DFT results

GFN1-xTB (tight binding) predicts that face-centered cubic Ti has a volume of 18 Å³ per atom. In the lab, Ti (P63/mmc) shows a volume of 17.66 Å³/atom (diffraction).

GGA-PBEsol gives the Cr-W compound Cr3W (Fm-3m) a volume of 12 Å³ per atom.

PBEsol+D3(BJ) gives zinc-blende ZnTe a volume of 27 Å³ per atom. Experiment gives ZnTe (F-43m) a volume of 28.08 Å³/atom (diffraction).

PET-OMAD-S (machine-learned potential) predicts that ordered Mg0.5Zn0.5Te (P3m1) has a volume of 31 Å³ per atom.

GGA-PBE predicts that β1-NiZn (P4/mmm) has a volume of 12 Å³ per atom. Measurements on it find a volume of 12.19 Å³/atom (diffraction).

PET-OMat-S (machine-learned potential) predicts that cubic BAs (F-43m) has a volume of 14 Å³ per atom. Measurements on it find a volume of 13.63 Å³/atom (diffraction).

PET-OMat-S (machine-learned potential) gives fluoroperovskite CsCaF3 a volume of 19 Å³ per atom.

PET-OMat-S+D3(BJ) (machine-learned potential) gives LuBi2O4Br (P4/mmm) a volume of 17 Å³ per atom. When it is measured, the volume is 16.82 Å³/atom (diffraction).

GGA-PBEsol gives GeIn (Pm-3m) a volume of 22 Å³ per atom.

PET-OMAD-S (machine-learned potential) predicts that zirconium platinum germanide (ZrPtGe) (F-43m) (12 GPa) has a volume of 18 Å³ per atom. Experiment gives ZrPtGe (Pnma) at ambient pressure a volume of 16.91 Å³/atom (295 K, diffraction).

GGA-PBEsol predicts that CoTe2 (Pnnm) has a volume of 21 Å³ per atom. Experiment gives it a volume of 21.60 Å³/atom (diffraction).

SevenNet-0 (machine-learned potential) predicts that the Ti-Ir-Al compound TiIrAl2 (I-4m2) has a volume of 15 Å³ per atom.